First-principles data

Within r2SCAN, Ti substituting for Zr in ZrNbV4 (F-43m) (1 in 4) is found to have a lattice constant a of 7.198 Å, a mean distance from the doped site to its 16 nearest neighbours of 2.963 Å and a change in volume per atom of -1.297 %.
Within r2SCAN+rVV10, Ca incorporated on the Bi sublattice (Ca_Bi) in GeBi2Te4 (R-3m, #166) (substituted fraction x = 1/8) is found to have a lattice constant a of 4.316 Å, a lattice constant c of 41.83 Å, a mean distance from the doped site to its 6 nearest neighbours of 3.146 Å and a change in volume per atom of -1.204 %.
N substituting for O (next to 2 Mo) in MoO3 (Pnna) (1 in 24) was studied in HSE06, where its lattice constant a equals 5.620 Å, its lattice constant b equals 7.257 Å, its lattice constant c equals 5.613 Å, its mean distance from the doped site to its 2 nearest neighbours equals 1.925 Å and its change in volume per atom equals 1.114 %.
Ca incorporated on the Y sublattice (Ca_Y) in M'-yttrium tantalate (substituted fraction x = 1/4) was studied in r2SCAN, where its lattice constant a equals 5.119 Å, its lattice constant b equals 5.468 Å, its lattice constant c equals 5.324 Å, its mean distance from the doped site to its 8 nearest neighbours equals 2.433 Å and its change in volume per atom equals 0.707 %.
Cd incorporated on the Si sublattice (Cd_Si) in 3C-silicon carbide (substituted fraction x = 1/27) was studied in r2SCAN, where its lattice constant a equals 4.383 Å, its mean distance from the doped site to its 4 nearest neighbours equals 2.157 Å and its change in volume per atom equals 1.851 %.
Ga3P2As (P3m1, #156) was studied in r2SCAN, where its lattice constant a equals 3.893 Å and its lattice constant c equals 19.26 Å.
Within r2SCAN, Ru incorporated on the Si sublattice (Ru_Si) in zirconium nickel silicide ZrNi2Si2 (I4/mmm, #139) (substituted fraction x = 1/10) is found to have a lattice constant a of 3.739 Å, a lattice constant c of 9.833 Å, a mean distance from the doped site to its 5 nearest neighbours of 2.412 Å and a change in volume per atom of 1.369 %.
Within r2SCAN, Sc incorporated on the Ta sublattice (Sc_Ta) (site 1 of 2) in ordered Ta0.75Nb0.25W (Pmmm, #47) (16.7% Sc-doped) is found to have a lattice constant a of 3.232 Å, a lattice constant b of 4.599 Å, a lattice constant c of 9.126 Å, a mean distance from the doped site to its 8 nearest neighbours of 2.827 Å and a change in volume per atom of 0.924 %.
Cl incorporated on the S sublattice (Cl_S) in NbWSSe3 (Pmn21, #31) (substituted fraction x = 1/4) was studied in r2SCAN+D3(BJ), where its lattice constant a equals 3.344 Å, its lattice constant b equals 5.797 Å, its lattice constant c equals 12.77 Å, its mean distance from the doped site to its 3 nearest neighbours equals 2.517 Å and its change in volume per atom equals -0.265 %.
Within r2SCAN, the iron cobalt germanide Fe2Co3Ge (P-3m1, #164) is found to have a lattice constant a of 4.028 Å and a lattice constant c of 4.952 Å.
Within r2SCAN, intermetallic Ti4Ru5Al (P4/mmm, #123) is found to have a lattice constant a of 3.056 Å and a lattice constant c of 15.21 Å.
Within r2SCAN, Zr substituting for La in La3HfBi5 (P63/mcm) (1 in 12) is found to have a lattice constant a of 9.820 Å, a lattice constant c of 6.527 Å, a mean distance from the doped site to its 9 nearest neighbours of 3.332 Å and a change in volume per atom of -1.587 %.
Within r2SCAN, Sb incorporated on the Te sublattice (Sb_Te) (site 2 of 2) in potassium zirconium telluride KZrTe2 (R3m, #160) (substituted fraction x = 1/14) is found to have a lattice constant a of 4.164 Å, a lattice constant c of 25.39 Å, a mean distance from the doped site to its 3 nearest neighbours of 2.892 Å and a change in volume per atom of 0.364 %.
Within PBEsol, Ga substituting for Si in TbFe2Si2 (I4/mmm) (1 in 10) (remark: not the ground state) is found to have a lattice constant a of 3.909 Å, a lattice constant c of 9.471 Å, a mean distance from the doped site to its 5 nearest neighbours of 2.366 Å and a change in volume per atom of 0.978 %.
Bi incorporated on the Sn sublattice (Bi_Sn) (next to 2 S and 4 Se) in Pb3Sn2S4Se (I4mm, #107) (substituted fraction x = 1/10) was studied in r2SCAN, where its lattice constant a equals 4.211 Å, its lattice constant c equals 30.14 Å, its mean distance from the doped site to its 6 nearest neighbours equals 2.942 Å and its change in volume per atom equals -0.034 %.
LuWO4Cl (P-1) was studied in PBEsol, where its lattice constant a equals 6.029 Å, its lattice constant b equals 6.699 Å and its lattice constant c equals 6.731 Å. As measured, it has a = 5.929, c = 6.844 Å (single crystal, single-crystal X-ray diffraction, on the paper's own axes).
Within HSE06, ordered Cs0.5K0.5NaSe (P4mm, #99) is found to have a lattice constant a of 4.888 Å, a lattice constant c of 7.988 Å, a density of 3.271 g/cm³, a mean distance to the nearest neighbour of 3.152 Å and a mean distance from Cs to its 9 nearest neighbours of 3.673 Å.
Within PBEsol, SmCoSb2 (P4/nmm) is found to have a lattice constant a of 4.279 Å and a lattice constant c of 9.768 Å.
KGeTe3 (P-1, #2) was studied in r2SCAN, where its lattice constant a equals 7.360 Å, its lattice constant b equals 7.799 Å and its lattice constant c equals 8.027 Å.
C incorporated on the Ge sublattice (C_Ge) (site 2 of 4) in SnSi2Ge3 (P-4m2, #115) (substituted fraction x = 1/12) was studied in r2SCAN, where its lattice constant a equals 3.976 Å, its lattice constant c equals 16.92 Å, its mean distance from the doped site to its 4 nearest neighbours equals 2.023 Å and its change in volume per atom equals -5.550 %.
Within r2SCAN, intermetallic Ti4NiAg (P4/mmm, #123) is found to have a lattice constant a of 2.971 Å, a lattice constant c of 10.73 Å, a density of 6.279 g/cm³, a mean distance to the nearest neighbour of 2.713 Å and a mean distance from Ag to its 12 nearest neighbours of 2.924 Å.
Within PBEsol, Bi incorporated on the Sn sublattice (Bi_Sn) (next to 4 In, 6 Mg and 2 Sn) in intermetallic Mg3In2Sn3 (P-1, #2) (substituted fraction x = 1/12) is found to have a lattice constant a of 4.270 Å, a lattice constant b of 4.566 Å, a lattice constant c of 10.30 Å, a mean distance from the doped site to its 12 nearest neighbours of 3.289 Å and a change in volume per atom of 0.734 %.
BiSb2GaTe6 (P1, #1) was studied in r2SCAN+D3(BJ), where its lattice constant a equals 4.291 Å, its lattice constant b equals 7.256 Å and its lattice constant c equals 10.84 Å.
Zr4Mo4CN7 (Pm, #6) was studied in r2SCAN, where its lattice constant a equals 5.234 Å, its lattice constant b equals 3.027 Å and its lattice constant c equals 11.43 Å.
A 2D sheet of molybdenum ditelluride was studied in r2SCAN, where its lattice constant a equals 3.562 Å and its height between the outermost atoms equals 3.578 Å.
intermetallic TiRuRhIn (F-43m, #216) was studied in r2SCAN, where its lattice constant a equals 6.264 Å.
Fe substituting for Al in La6Al2NO (Fm-3m) (1 in 8) was studied in r2SCAN (remark: doubtful: the run may have ended in a false, metastable or unconverged electronic or spin state), where its lattice constant a equals 10.13 Å, its mean distance from the doped site to its 12 nearest neighbours equals 3.572 Å and its change in volume per atom equals -0.072 %.
Within r2SCAN, the ytterbium nickel phosphide YbNi4P2 (P42/mnm, #136) is found to have a lattice constant a of 7.042 Å and a lattice constant c of 3.538 Å. Experiment gives it a = 7.056, c = 3.588 Å (tetragonal ZrFe4Si2 type, 300 K, powder X-ray diffraction).
Ag incorporated on the Rh sublattice (Ag_Rh) (next to 8 Ti) in intermetallic Ti3MoRh2 (P-3m1, #164) (substituted fraction x = 1/12) was studied in r2SCAN, where its lattice constant a equals 4.397 Å, its lattice constant c equals 10.75 Å, its mean distance from the doped site to its 8 nearest neighbours equals 2.742 Å and its change in volume per atom equals 0.769 %.
Ti substituting for Hf (next to 4 Se and 2 Te) in Hf3ZrSe5Te3 (P1) (1 in 6) was studied in r2SCAN+D3(BJ), where its lattice constant a equals 3.802 Å, its lattice constant b equals 6.617 Å, its lattice constant c equals 13.52 Å, its mean distance from the doped site to its 6 nearest neighbours equals 2.669 Å and its change in volume per atom equals -1.648 %.
Al incorporated on the vanadium sublattice (Al_V) in scheelite-type scandium vanadate (I41/a, #88) (substituted fraction x = 1/8) was studied in r2SCAN, where its lattice constant a equals 4.858 Å, its lattice constant c equals 10.60 Å, its mean distance from the doped site to its 4 nearest neighbours equals 1.784 Å and its change in volume per atom equals 0.107 %.
Al incorporated on the Si sublattice (Al_Si) (6-fold site) in strontium gold silicide SrAu3Si2 (P-1, #2) (substituted fraction x = 1/8) was studied in r2SCAN, where its lattice constant a equals 4.347 Å, its lattice constant b equals 7.654 Å, its lattice constant c equals 8.250 Å, its mean distance from the doped site to its 6 nearest neighbours equals 2.656 Å and its change in volume per atom equals 0.553 %.